K2Ga6Se7 (P-6) / r2SCAN+rVV10 / heat of formation: -0.85 eV per atom
InAlO<sub>3</sub> (P6<sub>3</sub>/mmc, no. 194) / hybrid DFT (HSE06) / calculated minimum direct band gap: 4.44 eV
Si(OH)F<sub>3</sub> (P-1, no. 2) / r2SCAN+rVV10 / net magnetization: 0.00 μB/atom
MgSc<sub>2</sub>O<sub>4</sub> (Imma, no. 74) / DFT (r2SCAN) / mass density: 3.59 g/cc / energy relative to the most stable decomposition products: 74 meV/atom / E<sub>coh</sub>: 6.55 eV per atom
Ge3(BO3)4 (I-43d) / DFT (r2SCAN) / mass density: 2.63 g/cc / E<sub>coh</sub>: 5.84 eV per atom
Ruddlesden–Popper NaLaTiO<sub>4</sub> / hybrid DFT (HSE06) / net magnetization: 0.00 μB/atom
inverse perovskite LiSrH<sub>3</sub> / G0W0 with spin-orbit coupling / calculated energy gap: 3.94 eV
Na<sub>2</sub>MgSnS<sub>4</sub> (I-4, no. 82) / DFT (r2SCAN) / mass density: 2.57 g/cc / E<sub>coh</sub>: 3.53 eV per atom
YH<sub>2</sub>Se<sub>2</sub>Br (P2<sub>1</sub>/m, no. 11) / DFT (r2SCAN) / electron density-of-states effective mass: 0.85 m0 / minimum directional electron effective mass: 0.43 m0 / maximum directional electron effective mass: 1.44 m0 / energy separation to the next conduction band at the CBM: 0.80 eV / valence-band DOS effective mass: 1.78 m0 / lowest hole effective mass in any crystal direction: 0.36 m0
GaS (C2/m, no. 12) / r2SCAN+rVV10 / mean atomic volume: 22.3 Å³ per atom [expt.: GaS (P63/mmc): volume = 21.57 Å³/atom (diffraction)]
TaOBr<sub>3</sub> (Immm, no. 71) / HSE06+D3 / calculated minimum direct band gap: 3.17 eV / mass density: 5.50 g/cc / energy relative to the most stable decomposition products: 14 meV/atom
ZrO(SO<sub>4</sub>) (Cmc2<sub>1</sub>, no. 36) / r2SCAN+D4 / mean atomic volume: 16.1 Å³ per atom